DFT results

According to PBE0, InGa3As4 [P-4m2] (lattice parameters set to InGa3P4 values) has a computed smallest direct gap of 2.502 eV. When In0.25Ga0.75As (alloy, F-43m) is measured, the band gap is 1.18 eV (film, strained on GaAs, optical measurement).

At the PBEsol level, an ultrathin sheet of WSSe (isotropic in-plane strain of +2.4%) shows a computed smallest direct gap of 1.523 eV.

At the HSE06@PBE level, a sheet of MoSSe (+2% biaxial strain in its plane) shows a computed smallest direct gap of 2.051 eV.

At the LDA (VWN) level, MgZnO2 [Pmc2_1] shows a computed smallest direct gap of 2.070 eV. As measured, MgZnO2 (alloy, P63mc) has a band gap of 4.5 eV (film).

According to r²SCANh, InBAl2As4 [Pm] (-2.4% uniaxial strain along [100]) has a computed smallest direct gap of 1.287 eV.

At the r²SCAN+D3(BJ) level, CuPt-ordered InGaAs2 [R3m] (+4.5% (0001) biaxial strain, out-of-plane dimension fixed) shows a computed smallest direct gap of 0.188 eV. Experimentally, Ga0.5In0.5As (alloy, F-43m) has a band gap of 0.72 eV (polycrystal, 300 K, direct, n = 5e16 to 2.5e18 cm-3, photoconductivity).

According to HSE06@PBE, ZrSnSSe3 [P3m1] has a computed smallest direct gap of 1.802 eV.

At the HSE06@PBE level, sodium bifluoride [R-3m] (uniaxial [0001] strain of -1.2%) shows a computed smallest direct gap of 9.066 eV.

According to HSE06@PBE, alpha-PbO2-type tin dioxide (biaxially strained by +1% in the (010) plane) has a computed smallest direct gap of 2.843 eV. Experiment gives SnO2 (Pbcn) a band gap of 3.74 eV (film, optical transmission).

According to rev-vdW-DF2, WMo3Te8 [Imm2] (+4.5% shear strain between [001] and [010]) has a computed smallest direct gap of 0.925 eV.

At the GW (G0W0@LDA) level, MoSeTe [P-3m1] (remark: doubtful) shows a computed smallest direct gap of 1.632 eV.

At the PBEsol level, Ru4SnSi3 [R3] (on the lattice of Ru4GeSi3) (remark: doubtful: the gap is so narrow that the bands may be crossed or inverted) shows a computed smallest direct gap of 0.174 eV.